## RuSi53 in F-43m
r2SCAN results
volume: 20.1 Å³/atom

## SrNbO2N in Ima2
r2SCAN+rVV10 results
volume: 13.3 Å³/atom

## NaVMoO6 in Cm
r2SCAN+U results
volume: 12.9 Å³/atom

## Al2Mo3O12 in R-3
r2SCAN results
volume: 15.8 Å³/atom

## tetragonal WSi2 in I4/mmm
r2SCAN results
volume: 13.4 Å³/atom
experimental value: volume = 13.48 Å³/atom (diffraction)

## Sr2SeCl2 in P-3m1
r2SCAN+rVV10 results
volume: 29.0 Å³/atom

## Zr3Rh4Cd2 in I4/mmm
r2SCAN+rVV10 results
volume: 17.6 Å³/atom

## Hf4CP in R3m
r2SCAN results
volume: 18.0 Å³/atom

## LiGaCl4 in P2_1/c
r2SCAN results
volume: 24.7 Å³/atom

## Li3AlP2 in Cmce
r2SCAN results
volume: 16.3 Å³/atom

## Sr3SnS in R-3c
r2SCAN results
volume: 35.5 Å³/atom

## Ba2ScInO5 in Ima2
r2SCAN results
volume: 16.8 Å³/atom

## CuAl5S8 in F-43m
r2SCAN+rVV10 results
volume: 17.5 Å³/atom

## hexagonal CsCdBr3
r2SCAN+rVV10 results
volume: 33.6 Å³/atom
experimental value: CsCdBr3 (P63mc): volume = 34.87 Å³/atom (293 K, diffraction)

## RbCuCl2 in R-3m
r2SCAN+rVV10 results
volume: 38.8 Å³/atom

## L12 Ni3Ge in Pm-3m
PBE results
volume: 11.4 Å³/atom

## LaHSe in P6_3/mmc
r2SCAN results
volume: 19.8 Å³/atom

## PrThAl4 in P6/mmm
r2SCAN results
volume: 23.9 Å³/atom

## Mg2Cu3Si-type Mn2Co3Ge
r2SCAN results
volume: 12.8 Å³/atom

## BaMg4Si3 in P4/mmm
r2SCAN results
volume: 22.8 Å³/atom
experimental value: volume = 22.90 Å³/atom (293 K, diffraction)

## NiAs-type FeSb
r2SCAN results
volume: 18.5 Å³/atom

## CaCuAs in P63/mmc
r2SCAN+rVV10 results
volume: 19.6 Å³/atom

## Mg5Cu3Sb5 in I-4m2
r2SCAN results
volume: 21.8 Å³/atom

## CaY2Te4 in Fd-3m
r2SCAN results
volume: 38.4 Å³/atom

## CdSb2O6 in P4_2/mnm
r2SCAN+rVV10 results
volume: 12.2 Å³/atom

## monoclinic GaAlO3 in C2/m
r2SCAN results
volume: 9.8 Å³/atom

## TiBrCl in P-3m1
HSE06+D3 results
volume: 21.9 Å³/atom

## Na2Zr6N7 in P-3m1
r2SCAN+rVV10 results
volume: 13.5 Å³/atom

## NiBe4Al in R-3m
r2SCAN results
volume: 9.1 Å³/atom

## MoSbAs in C2/m
r2SCAN results
volume: 19.0 Å³/atom

## Cu2ZrGeS4 in Pm
r2SCAN results
volume: 18.6 Å³/atom

## AlO(OH) in Pmn21
r2SCAN+rVV10 results
volume: 7.0 Å³/atom
experimental value: volume = 7.05 Å³/atom (diffraction)